| formula | symmetry | system | method | result | experimental value |
|---|---|---|---|---|---|
| MnZn<sub>3</sub>Te<sub>4</sub> | P-42m | - | PBEsol | a-axis lattice constant 6.103 Å; c lattice constant 6.079 Å | - |
| Ti<sub>2</sub>Pd<sub>2</sub>Au<sub>2</sub>InAl | P-4m2 | - | r2SCAN | a-axis lattice constant 4.415 Å; c lattice constant 6.749 Å | - |
| ZrCuSn | Pnma | - | r2SCAN | a-axis lattice constant 6.706 Å; b-axis length 4.323 Å; c lattice constant 7.722 Å; density 8.114 g/cm3; average distance from each atom to its closest neighbor 2.690 Å; shortest interatomic distance d<sub>min</sub> 2.554 Å | a = 6.628 Å (experimental cell quoted from ICSD 190123, on the paper's own axes) |
| Cd<sub>2</sub>HgSe<sub>2</sub>Te | Cm | point defect Sb<sub>Se</sub> (next to 2 Cd and 2 Hg), 1/12 substitution | r2SCAN | a-axis lattice constant 14.76 Å; b-axis length 4.468 Å; c lattice constant 6.280 Å; average nearest-neighbor distance at the 4-coordinate dopant site 2.732 Å; volume change per atom 0.856 % | - |
| CdHgZnS3 | P3m1 | - | r2SCAN | a-axis lattice constant 4.037 Å; c lattice constant 10.05 Å | - |
| CaSiN<sub>2</sub> | I-42d | point defect Bi<sub>Si</sub>, 1/16 substitution | HSE06 | a-axis lattice constant 5.230 Å; c lattice constant 7.226 Å; average nearest-neighbor distance at the 4-coordinate dopant site 2.176 Å; volume change per atom 3.172 % | - |
| Ga<sub>4</sub>As<sub>3</sub>Bi | P-43m | point defect Sn<sub>As</sub>, 1/12 substitution | r2SCAN | a-axis lattice constant 5.866 Å; average nearest-neighbor distance at the 4-coordinate dopant site 2.606 Å; volume change per atom 1.347 % | - |
| CaCdC2O6 | R-3 | Ag substituting for Ca, 1 in 4 | r2SCAN | a-axis lattice constant 4.969 Å; c lattice constant 16.54 Å; average nearest-neighbor distance at the 6-coordinate dopant site 2.338 Å; volume change per atom -0.685 % | - |